As measured, Bi1 Cd1 I1 Se2 (C2/m) has a volume of 29.18 Å³/atom (293 K, diffraction). vdW-DF3-opt2 predicts that Bi1 Cd1 I1 Se2 [C2/m, monoclinic] has an atomic volume of 29.1 Å^3/atom.
r2SCAN meta-GGA gives Yb2ReOs3 [P63/mmc] an atomic volume of 17.6 Å^3/atom.
r2SCAN meta-GGA predicts that Be4IBrF6 [Cm] has an atomic volume of 18.2 Å^3/atom.
r2SCAN+U predicts that BaCoTi2O6 [Pmmm] has an atomic volume of 12.5 Å^3/atom.
r2SCAN meta-GGA predicts that samarium niobate [P2/c, monoclinic] has an atomic volume of 12.8 Å^3/atom.
Experimentally, MoO3 (Pnma) has a volume of 12.69 Å³/atom (diffraction). r2SCAN+rVV10 predicts that molybdenum trioxide [P31c, trigonal] has an atomic volume of 16.0 Å^3/atom.
In experiments on MnO2 (C2/m), the volume is 9.73 Å³/atom (diffraction). r2SCAN+U gives γ-manganese dioxide [C2/m, monoclinic] an atomic volume of 9.7 Å^3/atom.
r2SCAN meta-GGA predicts that Ag3 I3 Pb1 S1 [R3m, rhombohedral] has an atomic volume of 31.9 Å^3/atom.